Simulation summary

orthorhombic SmAlO$_3$ was studied in vdW-DF2, where its elastic constant C33 equals 346 GPa, its elastic constant C44 equals 131 GPa and its elastic constant C66 equals 139 GPa.

Measurements on SrO (Fm-3m) find a C44 of 56 GPa (single crystal, single-crystal ultrasonics). rock salt SrO [Fm$\bar{3}$m, No. 225] was studied in BEEF-vdW, where its elastic constant C33 equals 156 GPa, its elastic constant C44 equals 54.1 GPa and its elastic constant C66 equals 54.1 GPa.

alpha-As2Te3 [C2/m] was studied in r2SCANh, where its elastic constant C33 equals 31.4 GPa, its elastic constant C44 equals 24.6 GPa and its elastic constant C66 equals 6.5 GPa.

Within PBE0, Re$_2$C [P6$_3$/mmc, No. 194] is found to have an elastic constant C33 of 1066 GPa, an elastic constant C44 of 294 GPa and an elastic constant C66 of 282 GPa.

When YS (Fm-3m) is measured, the C44 is 30 GPa. Within B3LYP, rock salt YS is found to have an elastic constant C33 of 211 GPa, an elastic constant C44 of 20.6 GPa and an elastic constant C66 of 20.6 GPa.

Within GGA-PBE, V6O13 [C2/m] is found to have an elastic constant C33 of 198 GPa, an elastic constant C44 of 59.5 GPa and an elastic constant C66 of 52.8 GPa.

When Mn3Al2Si3O12 (Ia-3d) is measured, the C44 is 95.2 GPa (spessartite, garnet, single crystal, 298 K, 95 mol% spessartite). Mn3Al2Si3O12 [Ia-3d] was studied in GGA-PBEsol, where its elastic constant C33 equals 286 GPa, its elastic constant C44 equals 80.5 GPa and its elastic constant C66 equals 80.5 GPa.

When CaWO4 (I41/a) is measured, the C33 is 132.4 GPa (1.5 K, ultrasound velocities), the C44 is 33.609 GPa (single crystal) and the C66 is 44.9 GPa (single crystal, 293 K). CaWO$_4$ [I4$_1$/a, No. 88] was studied in PBE+D3, where its elastic constant C33 equals 124 GPa, its elastic constant C44 equals 30.9 GPa and its elastic constant C66 equals 38.1 GPa.

chalcopyrite ZnSiP$_2$ [I$\bar{4}$2d, No. 122] was studied in HSEsol, where its elastic constant C33 equals 151 GPa, its elastic constant C44 equals 76.8 GPa and its elastic constant C66 equals 74.6 GPa.

YAlO$_3$ perovskite was studied in GGA-PBEsol, where its elastic constant C33 equals 368 GPa, its elastic constant C44 equals 136 GPa and its elastic constant C66 equals 160 GPa.

cubic CdS [F$\bar{4}$3m, No. 216] was studied in r2SCAN+rVV10, where its elastic constant C33 equals 74.3 GPa, its elastic constant C44 equals 24.7 GPa and its elastic constant C66 equals 24.7 GPa.

Within r2SCAN+D4, B$_6$O [R$\bar{3}$m, No. 166] is found to have an elastic constant C33 of 488 GPa, an elastic constant C44 of 189 GPa and an elastic constant C66 of 246 GPa.

In experiments on Mg (P63/mmc), the C33 is 61.5 GPa (single crystal), the C44 is 16.4 GPa (hcp, single crystal, 300 K) and the C66 is 16.9 GPa (hexagonal, single crystal, 298 K). Within r2SCAN+D4, hcp Mg [P63/mmc] is found to have an elastic constant C33 of 76.6 GPa, an elastic constant C44 of 23.0 GPa and an elastic constant C66 of 20.0 GPa.

When TiB2 (P6/mmm) is measured, the C33 is 440 GPa (single crystal), the C44 is 250 GPa (single crystal) and the C66 is 302.7 GPa (resonant ultrasound spectroscopy). Within rVV10, AlB2-type TiB$_2$ is found to have an elastic constant C33 of 437 GPa, an elastic constant C44 of 256 GPa and an elastic constant C66 of 287 GPa.

Within RPBE, RbTi$_2$(PO$_4$)$_3$ [R$\bar{3}$c, No. 167] is found to have an elastic constant C33 of 201 GPa, an elastic constant C44 of 69.9 GPa and an elastic constant C66 of 47.5 GPa.

Within vdW-DF2, MnSiO$_3$ clinopyroxene is found to have an elastic constant C33 of 234 GPa, an elastic constant C44 of 50.9 GPa and an elastic constant C66 of 30.2 GPa.